Calculated properties

| Formula | Space group | System | experimental value | Theory | Remark | Result |
|---|---|---|---|---|---|---|
| Co5Au2Al6 | P4/mmm | - | - | r2SCAN | the magnetic order is undecided | magnetic moment 0.00 μB per atom |
| La2Bi4Al3Ir3O18 (01-12) | P-3 | - | - | r2SCAN | may be polar | surface energy 1.49 J/m² |
| Tb2CdS4 | Pnma | (101) surface | - | r2SCAN | - | surface energy 0.71 J/m² |
| CaIrO3 | Cmcm | - | volume = 11.34 Å³/atom (diffraction) | r2SCAN | - | volume 11.3 Å³ per atom |
| Cu3In5Sb2S6 | I-43m | - | - | HSE06 | - | theoretical band gap 0.97 eV |
| Bi2O3 | P213 | - | Bi2O3 (monoclinic, P21/c): formation enthalpy = -1.19 eV/atom (298 K) | r2SCAN | - | formation energy -1.21 eV per atom |
| SnIr2Te2S (010) | Pm | - | - | r2SCAN | on (010), next to Ir | barrier to splitting adsorbed CH4 in r2SCAN 0.51 eV; barrier to splitting gaseous CH4 in r2SCAN 0.35 eV; transition-state energy for splitting CH4 in r2SCAN 0.35 eV |
| K3Mn2H2F5 | Immm | - | - | HSE06 | - | theoretical least direct gap 5.06 eV |